Simulation summary

InGa2Al3Te6 (indium gallium aluminum telluride), two-dimensional structure | DFT-PBE (remark: doubtful: the cell and its end members may not have kept one structure) | mixing energy relative to isostructural GaAlTe2 and InAlTe2 sheets -0.097 meV atom⁻¹
Pt2GeSi (Pmc2_1, #26) | DFT (LDA) | DOS near EF (about ±0.4 eV) 0.256 states/eV per atom
CsInO2 (P63/mmc), (11-20) surface, 5.1 Å film | LAK | calculated lowest direct band-gap energy E_dir 2.164 eV
YSc2N3 (yttrium scandium nitride) (C2/m, #12), neutral nitrogen-site vacancy (VN) (site 3 of 4), cell size N_atoms = 24 | DFT-r2SCAN | mean outward relaxation of the nearest neighbours around the defect 0.056 angstrom | largest displacement of a host atom 0.122 angstrom
CoNiGeSi (110) (Pmm2, #25), 4.4 Å thick layer | DFT-PBEsol | work function Φ 4.9 eV
WMoN2 (tungsten molybdenum nitride) (Pmm2, #25) | DFT-PBE | DOS near EF (about ±0.4 eV) 0.540 states/eV per atom
WGeSi (100) (I4mm, #107), 6.5 Å thick layer | DFT-PBEsol | DOS near EF (about ±0.2 eV) 0.741 states/eV per atom
SnGeSb4Te8 (Cm, #8), two-dimensional structure, number of layers: 2 | PBE+D3(BJ) (remark: doubtful) | work function Φ 5.0 eV
W3MoS6Se2 (Cm) | MACE-MPA-0+D3(BJ) (machine-learned potential) | average volume per atom 19 Å³/atom
PtFe (R-3m), (10-10) surface, 6.3 Å film | DFT-PBE | work function Φ 4.9 eV
CdO (cadmium oxide) (F-43m, #216), (110) surface, 5.4 Å thick layer | DFT-r2SCAN (remark: doubtful: it includes the strain energy of another functional's geometry) | γ_surf 1.0 J/m² [lab value: CdO (Fm-3m): mean surface energy = 0.5 J/m² (rough surface enthalpy from heat of dissolution of powder, heat of solution calorimetry)]
CaF2-type NiSi2 | RPBE | average volume per atom 14 Å³/atom [lab value: volume = 13.17 Å³/atom (diffraction)]
Na2SiO3 (Cmc2_1, #36), neutral oxygen-site vacancy (VO) (4-fold site), 36-atom cell, μi = μi(pure element) | MACE-MPA-0 (machine-learned potential) | formation energy 6.3 eV
TiSnSe4 (Pmn21), sheet, 2 layers | rev-vdW-DF2 | DOS near EF (about ±0.2 eV) 0.257 states/eV per atom
BPS4 (I-4), (100) surface, 10.6 Å film | DFT-r2SCAN | nearest-neighbor distance averaged over all atoms 1.938 angstrom | distance between the top and bottom atomic planes of the slab 11.58 angstrom | minimum atomic pair distance r_min 1.863 angstrom
SnGeSi4N8 (R3m), neutral N vacancy (next to 3 Si and 1 Sn), 28-atom cell | DFT-PBE | mean outward relaxation of the nearest neighbours around the defect -0.011 angstrom | largest displacement of a host atom 0.545 angstrom
HfTiCo2Sb2 (hafnium titanium cobalt antimonide) (R3m, #160), (11-20) surface, 8.4 Å thick layer | DFT-HSE06 | calculated band gap 0.8 eV
Na2Li2TeSe (11-20) (R3m, #160), 9.4 Å thick layer | r²SCAN+D3(BJ) | ionization potential 4.6 eV
GeNiSi (F-43m), (110) surface, 5.9 Å film | DFT-PBEsol | γ_surf 1.2 J/m²
HfZrS4 (hafnium zirconium sulfide) (Cmmm, #65) | TPSS (remark: doubtful: it includes the strain energy of another functional's geometry) | heat of formation -1.5 eV atom⁻¹
SnGe (tin germanide) (R-3m, #166) | DFT-PBEsol | DOS near EF (about ±0.4 eV) 0.076 states/eV per atom
Y2TaNbO8 (yttrium tantalum niobium oxide) (P2, #3) | DFT-PBE | Y–neighbour distance averaged over the 8 closest atoms 2.386 angstrom
GeSiO4 (P-42_1m, #113), neutral silicon-site vacancy (VSi), cell size N_atoms = 24 | DFT-PBEsol (remark: doubtful: the moment doesn't fit the electron count, so bands are partly filled on this k-mesh) | total spin magnetic moment of the cell 3.637 Bohr magnetons | highest spin magnetic moment among all atomic sites 0.498 Bohr magnetons
VSn2PtS8 (vanadium tin platinum sulfide) (P2, #3), two-dimensional structure, 1-layer-thick film | PBE+D3(BJ) (remark: doubtful: the cell's symmetry or starting geometry may have kept it from a lower structure) | DOS near EF (about ±0.2 eV) 0.279 states/eV per atom
Sn (0001) (P6_3/mmc, #194), hydrogen-terminated film, 3.8 Å thick | PBE+D3(BJ) | ionization potential 4.9 eV
β-InSe | DFT-HSE06 | calculated lowest direct band-gap energy E_dir 1.082 eV [lab value: band gap = 1.34 eV (12 K, photoluminescence)]
Ti2Te2P (R-3m, #166), two-dimensional structure, 1-layer-thick film | r²SCAN+D3(BJ) | work function Φ 5.0 eV
PbZrS3 (lead zirconium sulfide) (Pnma, #62), (010) surface, 5.6 Å thick layer | DFT (LDA) | electron affinity (EA) 4.2 eV
Li3Al2GaO6 (lithium aluminum gallium oxide) (C2/m, #12), (010) surface, 8.5 Å thick layer | DFT-PBEsol | electron affinity (EA) 2.6 eV
Pb2STe (P3m1) | DFT-PBEsol | lattice parameter a 4.257 angstrom | cell length c 7.596 angstrom | density ρ 7.998 g/cc | nearest-neighbor distance averaged over all atoms 3.021 angstrom | minimum atomic pair distance r_min 2.926 angstrom
In5As3Sb2 (Imm2), (100) surface, 9.0 Å film | revPBE (remark: doubtful: it includes the strain energy of another functional's geometry) | γ_surf 0.3 J/m²
WMoO6 (tungsten molybdenum oxide) (Pm, #6) | vdW-DF-C09 (remark: doubtful) | effective mass of electrons 0.72 m_e